Computed values

| Crystal | Symmetry | Case | Functional | Remark | Result | measured |
|---|---|---|---|---|---|---|
| Ni3PdO4 | Fmmm | - | r2SCAN meta-GGA | - | longitudinal speed of sound in a polycrystal 6.337 km/s; transverse speed of sound in a polycrystal 2.807 km/s; elastic Debye temperature 432.2 K | - |
| Sc7AlN8 | Cmmm, No. 65 | - | PET-OMat-S (machine-learned potential) | - | formation energy -1.84 eV per atom | - |
| HfPt2Ge3 | Pm | - | DFT (PBEsol) | - | density of states within about 0.2 eV of the Fermi level 0.522 states/eV per atom; shear modulus (Hill average) 13.10 GPa; Young's modulus (Hill average) 37.75 GPa; Drude plasma energy (mean over directions) 3.365 eV; resistivity times mean free path, ρλ (mean over directions) 19.31 10⁻¹⁶ Ω m²; Poisson's ratio (Hill average) 0.441 | - |
| CaSc2TiO6 | R3, No. 146 | - | r2SCAN+D3(BJ)-ATM | doubtful | mean electron effective mass 4.70 electron masses | - |
| FePdPt2 | P4/mmm | -0.75% uniaxial strain along [110] | DFT-LDA | - | net magnetic moment 1.04 μB per atom | - |
| HgAlGaSe2 | C2/m | - | r2SCAN meta-GGA | - | volume 27.9 Å³ per atom | - |
| RuCu2Ti | F-43m, No. 216 | - | LDA+SOC | - | density of states within about 0.2 eV of the Fermi level 0.329 states/eV per atom | - |
| Zr2N2Te | P6_3/mmc, No. 194 | at 5 GPa | WC | - | density of states within about 0.2 eV of the Fermi level 0.104 states/eV per atom | - |
| 2H-WSe2 | P63/mmc | +0.75% biaxial strain in the (0001) plane | rev-vdW-DF2 | - | lowest optical phonon at the zone centre (negative if imaginary) 22.20 cm⁻¹ | - |
| In4AsPSb2 | Cm, No. 8 | - | r2SCAN0 | - | volume 30.2 Å³ per atom | - |
| Y2Ni2GeSi | P-6m2 | - | SG4 | - | volume 17.5 Å³ per atom | - |
| SrLi2SiTe4 | I-42m, No. 121 | +0.8% (001) biaxial strain | r2SCAN meta-GGA | without LO-TO splitting | highest zone-center phonon frequency 354 cm⁻¹ | - |
| TaW4Nb | Cmm2, No. 35 | - | SCAN | doubtful: it includes the strain energy of another functional's geometry | formation energy -0.01 eV per atom | - |
| Pt2PdCu3 | P4/mmm | - | HSE06 hybrid DFT | - | formation energy -0.18 eV per atom | - |
| NaTlSe3 | Cm, No. 8 | - | DFT (PBEsol) | doubtful | static dielectric constant 36.0 | - |
| Ga2AlPAs2 | Cm, No. 8 | - | PET-OMat-S (machine-learned potential) | - | lowest optical phonon at the zone centre (negative if imaginary) 82.23 cm⁻¹; mean lattice thermal conductivity at 300 K 26.50 W/(m K); mean lattice thermal conductivity at 300 K with a single isotope of each element 26.93 W/(m K) | - |
| Ni3Ag | Pm-3m | - | rVV10 | - | elastic Debye temperature 379.2 K | - |
| NiAl3 | Pmmm, No. 47 | - | r2SCAN meta-GGA | - | density of states within about 0.2 eV of the Fermi level 0.397 states/eV per atom; shear modulus (Hill average) 48.00 GPa; Young's modulus (Hill average) 127.8 GPa; Poisson's ratio (Hill average) 0.331; longitudinal speed of sound in a polycrystal 6.707 km/s; transverse speed of sound in a polycrystal 3.373 km/s | NiAl3 (Pnma): Young's modulus = 143 GPa |
| BaPtSb2 | P2/m | - | MACE-MPA-0 (machine-learned potential) | - | volume 30.8 Å³ per atom | - |
| HfZrSnTe6 | P312 | - | rVV10 | without LO-TO splitting | highest zone-center phonon frequency 175 cm⁻¹ | - |
| fluorite-type SrCl2 | Fm-3m | -1.2% biaxial strain in the (111) plane | PET-OMat-S+D3(BJ) (machine-learned potential) | - | volume 27.8 Å³ per atom | unstrained SrCl2 (Fm-3m): volume = 28.23 Å³/atom (diffraction) |
| CaZn4Se5 | I-4m2, No. 119 | - | DFT (PBEsol) | - | formation energy -0.84 eV per atom | - |
| Mg2ZnCdTe4 | I-4, No. 82 | - | r2SCAN+D3(BJ) | doubtful: it includes the strain energy of another functional's geometry | formation energy -0.77 eV per atom | - |
| Y4HfZrP6 | Cmmm, No. 65 | - | DFT (PBEsol) | doubtful: it relaxed to a cell whose proportions differ from the given one's by over 8% | longitudinal speed of sound in a polycrystal 6.120 km/s; transverse speed of sound in a polycrystal 3.636 km/s; elastic Debye temperature 439.4 K | - |
| A15 V3Au | - | -1.6% (110) biaxial strain | HSE06 hybrid DFT | without LO-TO splitting | highest zone-center phonon frequency 287 cm⁻¹ | - |
| Cd5SSe2Te2 | R3m | - | PET-OMAD-S+D3(BJ) (machine-learned potential) | - | elastic constant C44 10.51 GPa; Poisson's ratio (Hill average) 0.381; longitudinal speed of sound in a polycrystal 3.464 km/s; transverse speed of sound in a polycrystal 1.519 km/s; elastic Debye temperature 166.8 K | - |
| Rb2CdGeS4 | I-4, No. 82 | - | DFT (PBEsol) | - | computed band gap 2.15 eV | - |
| Al4PAsSb2 | I-4, No. 82 | - | PET-MAD-S 1.6 (machine-learned potential) | - | lowest optical phonon at the zone centre (negative if imaginary) 80.90 cm⁻¹; mean lattice thermal conductivity at 300 K 27.48 W/(m K); lattice thermal conductivity across the c axis at 300 K 28.54 W/(m K); lattice thermal conductivity along the c axis at 300 K 25.36 W/(m K); mean lattice thermal conductivity at 300 K with a single isotope of each element 27.95 W/(m K) | - |
| SrSnO3 | Cmcm, No. 63 | - | AM05 | - | volume 13.3 Å³ per atom | SrSnO3 (Pnma): volume = 13.07 Å³/atom (diffraction) |
| InAuNiSn | P3m1 | - | MACE-MPA-0 (machine-learned potential) | - | formation energy -0.21 eV per atom | - |
| MgZnO2 | P4/nmm, No. 129 | - | rSCAN | - | computed band gap 2.71 eV | Mg0.5Zn0.5O (alloy): band gap = 4.5 eV (film) |
| A15 Fe | - | - | MS-B86bl | - | density of states within about 0.4 eV of the Fermi level 0.866 states/eV per atom; spin polarisation near the Fermi level -32.49 %; largest spin moment on one atom 2.607 μB | Fe (fcc, Fm-3m): ordered moment = 0.7 μB (for Fe, metastable fcc phase) |